Computed values

| Crystal | Space group | Case | measured | Functional | Remark | Result |
|---|---|---|---|---|---|---|
| Mn4ZnN3 | P63/mmc | Al substituting for Zn, 25% Al | - | HSE06 | - | net spin moment of the cell 51.23 μB; largest spin moment on one atom 3.281 μB |
| Mo3VS3Te5 | P1 | - | - | r2SCAN+rVV10 | - | density of states within about 0.4 eV of the Fermi level 0.311 states/eV per atom |
| ZrPtNi3Pd | R3m | - | - | SevenNet-l3i5 (machine-learned potential) | - | bulk modulus 168 GPa |
| CoTeI | P21/m | sheet, 1 layer | - | HSE06 | - | electron affinity 3.94 eV |
| Y2NiAl4Si2 | I4/mmm | - | - | HSE06 | doubtful: it includes the strain energy of another functional's geometry | formation energy -0.68 eV per atom |
| AlB2P2As (100) | I-4m2 | 8.6 Å thick layer | - | HSE12 | - | calculated smallest direct gap 1.234 eV |
| LaAsP (001) | P21/c | 10.1 Å thick layer | - | HSE06 | - | calculated band gap 0.51 eV |
| SrMgAg2Zn2 | P-3m1 | - | - | PET-MAD-S 1.6 (machine-learned potential) | - | shear modulus (Hill average) 23.25 GPa; Young's modulus (Hill average) 60.28 GPa; elastic constant C11 97.52 GPa; elastic constant C12 45.35 GPa; elastic constant C13 26.27 GPa; elastic constant C33 67.22 GPa |
| high-pressure δ-V2O5 | - | Co_V defect, 1/8 substitution | undoped V2O5 (orthorhombic alpha-V2O5, Pmmn): optical gap 2.47 eV (powder, UV-Vis absorption) | B3PW91 | - | calculated widest gap near the Fermi level 2.203 eV; calculated gap between filled and empty levels 2.203 eV; net spin moment of the cell 2 μB; largest spin moment on one atom 1.003 μB |
| V5Pd (010) | C2/m | 9.1 Å thick layer | - | r2SCAN+SOC | doubtful: it includes the strain energy of another functional's geometry | surface energy 2.82 J/m² |
| AgBC4N4 | P-43m | Lu_Ag defect, 1/4 substitution | - | vdW-DF2 | - | net spin moment of the cell 2 μB |
| Hf10Zn4AlGa | Cmmm | - | - | r2SCAN+rVV10 | - | volume 18.7 Å³ per atom |
| pyrochlore Gd2Ir2O7 | - | O_i⁰ defect, 44 atoms/cell | - | BEEF-vdW | - | density of states within about 0.4 eV of the Fermi level 0.418 states/eV per atom; spin polarisation near the Fermi level 1.81 %; net spin moment of the cell 56.08 μB; largest spin moment on one atom 6.754 μB |
| Ag3Hg2In3Te8 | P-4 | Cd_Hg defect (site 1 of 2), 1/4 substitution | - | r²SCAN | - | lattice constant a 6.533 Å; lattice constant c 12.90 Å; mean distance from the doped site to its 4 nearest neighbours 2.834 Å; change in volume per atom -0.026 % |
| YPt2Cu | P4/mmm | Cu_Y⁰ defect, 32-atom supercell, referenced to the pure elements | - | r²SCAN | doubtful | formation energy 2.95 eV |
| TaPd | P4/mmm | (110) surface, 11.8 Å film | - | WC | doubtful: it includes the strain energy of another functional's geometry | surface energy 2.58 J/m² |
| SrCo2Sb2 (101) | I4/mmm | 4.0 Å thick layer | - | r2SCAN+rVV10 | - | work function 4.52 eV |
| Pt3Cu2 | P-3m1 | - | - | SevenNet-0 (machine-learned potential) | - | elastic constant C44 29.85 GPa; Poisson's ratio (Hill average) 0.389; longitudinal speed of sound in a polycrystal 4.004 km/s; transverse speed of sound in a polycrystal 1.708 km/s; elastic Debye temperature 236.9 K |
| CuBi4Te7 | P-3m1 | Sn_Bi defect (site 2 of 2), 1/12 substitution | - | TM | doubtful: it includes the strain energy of another functional's geometry | substitution energy 0.07 eV |
| WMo2O6 | P42/mnm | (001) surface, 4.0 Å film | - | HSE06 | doubtful: it includes the strain energy of another functional's geometry | surface energy 1.51 J/m² |
| Au2Cu13 | P-1 | Ag substituting for Au, 1 in 4 | - | PBEsol | - | substitution energy 0.40 eV |
| Fe3Pt2Pd3 | P-4m2 | - | - | PBEsol | - | density of states within about 0.4 eV of the Fermi level 0.933 states/eV per atom; spin polarisation near the Fermi level -41.94 %; largest spin moment on one atom 3.011 μB |
| BaAg2Al | P63/mmc | - | - | HSE06 | - | calculated band gap 0.00 eV |
| Ru2Rh2NiAl5 | - | (110) film, about 8 Å thick, with Pt for the outermost Ru | - | PBEsol | - | mean distance to the nearest neighbour 2.516 Å; height between the outermost atoms 6.482 Å; distance from a replaced site to the nearest atom of the rest of the film 2.544 Å |